Computed values

Formula & Symmetry & System & Theory & Computed smallest direct gap [eV] & expt. \\
\hline
Al2Tl2SSe3 & P3m1 & -2% biaxial strain in the (0001) plane & GW (G0W0 from HSE06) & 1.752 & - \\
RbTaSCl4 & C2 & +1% biaxial strain in the (010) plane & PBEsol+SOC & 2.387 & - \\
CaMgSF2 & P4mm & on the lattice of SrMgSF2 & HSE06 & 4.370 & - \\
sodium lithium silver iodide (NaLi2AgI4) & I-42m & -1.5% uniaxial strain along [110] & TPSSh & 4.113 & - \\
NaGeP & P63mc & - & HSE06 & 1.973 & - \\
Y2TeSeF2 & C2/m & +1% biaxial strain in the (010) plane, other dimensions held & PBEsol & 0.775 & - \\
gallium aluminum nitride (GaAl2N3) & P63mc & at 12 GPa & PBEsol & 3.566 & GaAl2N3 (alloy, P63mc): band gap = 4.87 eV (film, optical transmittance and reflectance) \\
cesium barium cadmium selenide (Cs2BaCd2Se4) & C2/m & +1.2% uniaxial strain along [100] & r2SCAN & 1.922 & - \\